Calculated properties

HSE06 gives Ba₂Ta₂O₇ (Cmcm, no. 63) a calculated energy band gap of 4.35 eV.
DD-RSH-CAM with spin-orbit coupling gives Rb₂InGe₄As₇ (Cm, no. 8) a calculated energy band gap of 1.00 eV.
HSE06 predicts that potassium dititanate (K₂Ti₂O₅) (C2/m, no. 12) has a calculated energy band gap of 5.05 eV.
G0W0 with spin-orbit coupling predicts that RbSbSe₂ (P-1, no. 2) has a calculated energy band gap of 2.70 eV.
DD-RSH-CAM with spin-orbit coupling predicts that Cu₂AlBSe₄ (I-4, no. 82) has a calculated energy band gap of 3.01 eV.
HSE06 with spin-orbit coupling predicts that BiScSe₃ (P2₁/m, no. 11) has a calculated energy band gap of 0.91 eV.
r2SCAN+rVV10 gives Mg₂Ag₆Ga (P4₂/mnm, no. 136) a calculated energy band gap of 0.00 eV.
HSE06 gives Pb₁₆Zn₄Ti₄Nb₇AsO₄₈ (Cm, no. 8) a calculated energy band gap of 3.08 eV.
HSE06 predicts that ordered Sn₀.₅Si₀.₅S₂ (I-4, no. 82) has a calculated energy band gap of 3.38 eV.
HSE06 predicts that Mg2B2O5 (P-1) has a calculated energy band gap of 7.14 eV.
r2SCAN+U+rVV10 gives Cr2O(PO4) (C2/c) a calculated energy band gap of 1.12 eV.
HSE06 predicts that SrZn₂O₃ (Pmn2₁, no. 31) has a calculated energy band gap of 3.25 eV.
HSE06 predicts that Ba₃NiO₄ (R-3c, no. 167) has a calculated energy band gap of 3.54 eV.
G0W0 with spin-orbit coupling gives HgCd₂S₃ (Cc, no. 9) a calculated energy band gap of 1.60 eV.
DD-RSH-CAM with spin-orbit coupling predicts that BiO2 (C2/c) has a calculated energy band gap of 2.88 eV. Experimentally, it has an optical gap of 2.0 eV (at an unstated temperature).
DD-RSH-CAM with spin-orbit coupling predicts that AgZn₂BO₄ (I-42m, no. 121) has a calculated energy band gap of 3.29 eV.
r2SCAN gives MnFe6Ga6 (R-3m) a calculated energy band gap of 0.00 eV.
HSE06 predicts that Ba₂CaMoO₆ (Fm-3m, no. 225) has a calculated energy band gap of 3.54 eV.
HSE06 gives MoSi₁₅C₁₆ (I-43m, no. 217) a calculated energy band gap of 1.27 eV.
DD-r2SCANH with spin-orbit coupling predicts that MgSn₂O₃ (Pnma, no. 62) has a calculated energy band gap of 1.98 eV.
HSE06 predicts that Ca₂SnS₄ (Pnma, no. 62) has a calculated energy band gap of 3.45 eV. Experiment gives Ca2SnS4 (orthorhombic) a band gap of 2.32 eV.
HSE06 predicts that Ag₄SnSe₅ (P2₁/c, no. 14) has a calculated energy band gap of 0.63 eV.
G0W0 with spin-orbit coupling predicts that sodium tetrabromogallate (NaGaBr₄) (Pnma, no. 62) has a calculated energy band gap of 6.21 eV.
r2SCANh predicts that Hf₂AlN MAX phase has a calculated energy band gap of 0.00 eV.